| Compound | Symmetry | Case | Theory | Remark | Computed optical band gap energy [eV] | measured |
|---|---|---|---|---|---|---|
| Ba2In2Se5 | Pbca, no. 61 | after r2SCAN+rVV10 structural relaxation | r2SCAN+rVV10 with independent particles and HSE06's gap, where absorption reaches 1 per μm | - | 2.50 | - |
| antifluorite magnesium plumbide | - | geometry optimized with r2SCAN | r2SCAN with independent particles and HSE06's gap, where absorption reaches 1 per μm | by direct transitions alone, 0.63 eV above the indirect gap | 0.86 | - |
| Ba3ThSe7 | Imm2 | on the r2SCAN+rVV10 structure | G0W0 and the Wannier-Mott model, for the lowest exciton, which may be dark or indirect | with the binding by the Wannier–Mott model | 2.17 | - |
| cubic BaZrO3 | Pm-3m | on the r2SCAN structure | r2SCAN with independent particles and HSE06's gap, where absorption reaches 1 per μm | by direct transitions alone, 0.31 eV above the indirect gap | 5.00 | band gap 4.8 eV (cubic perovskite, powder, UV-visible spectroscopy) |
| KZn4(BO3)3 | P2/c, no. 13 | geometry optimized with r2SCAN | r2SCAN with independent particles and HSE06's gap, where absorption reaches 1 per μm | - | 5.43 | - |
| spinel cadmium chromite | - | at the r2SCAN+U geometry | r2SCAN+U with independent particles and G0W0's gap, where absorption reaches 1 per μm | by direct transitions alone, 0.39 eV above the indirect gap | 3.43 | - |
| K2CuIn3Se6 | C2/c, no. 15 | after r2SCAN+rVV10 structural relaxation | r2SCAN+rVV10 with independent particles and HSE06's gap, where absorption reaches 1 per μm | - | 1.88 | - |
| Cu4O3 | I41/amd, no. 141 | geometry optimized with r2SCAN | r2SCAN with independent particles and HSE06's gap, where absorption reaches 1 per μm | - | 2.57 | Cu4O3 (I41/amd): optical gap 1.37 eV (the onset of strong absorption, above a weaker tail, at room temperature, by optical absorption, on a film) |
| potassium fluoride (KF) | Fm-3m, no. 225 | geometry optimized with r2SCAN | r2SCAN with independent particles and HSE06's gap, where absorption reaches 1 per μm | - | 8.27 | band gap 10.7 eV (rocksalt) |
| RuIn3 | P42/mnm, no. 136 | geometry optimized with r2SCAN | G0W0 and the Wannier-Mott model, for the lowest exciton, which may be dark or indirect | estimated for the indirect exciton, with the direct one at 0.89 eV, and with the binding by the Wannier–Mott model | 0.48 | - |
| tetragonal barium tungstate | - | geometry optimized with r2SCAN | G0W0 and the Bethe-Salpeter equation, for the lowest exciton, which may be dark or indirect | - | 5.23 | - |
| RbSc(SeO3)2 | P63mc, no. 186 | geometry optimized with r2SCAN | r2SCAN with independent particles and HSE06's gap, where absorption reaches 1 per μm | - | 6.13 | optical gap 4.9 eV (298 K, UV-vis diffuse reflectance) |
| rock-salt strontium sulfide | - | after r2SCAN+rVV10 structural relaxation | r2SCAN+rVV10 with independent particles and HSE06's gap, where absorption reaches 1 per μm | by direct transitions alone, 0.52 eV above the indirect gap | 3.97 | band gap 4.3 eV (rock salt, indirect) |
| La2MgTiO6 | P21/c | on the r2SCAN structure | r2SCAN with independent particles and HSE06's gap, where absorption reaches 1 per μm | - | 5.09 | - |
| CdI2-type manganese(II) iodide | - | cell and atomic positions from r²SCAN+U+rVV10 | r2SCAN+U+rVV10 with independent particles and HSE06's gap, where absorption reaches 1 per μm | by direct transitions alone, 0.74 eV above the indirect gap | 4.00 | MnI2 (P-3m1): band gap 4.4 eV (film, 1 layer, scanning tunnelling microscopy and spectroscopy) |
| CdCl2-type nickel chloride | - | cell and atomic positions from r²SCAN+U+rVV10 | r2SCAN+U+rVV10 with independent particles and G0W0's gap, where absorption reaches 1 per μm | by direct transitions alone, 0.27 eV above the indirect gap | 4.64 | band gap 4.7 eV (single crystal, 100 K, photoconductivity) |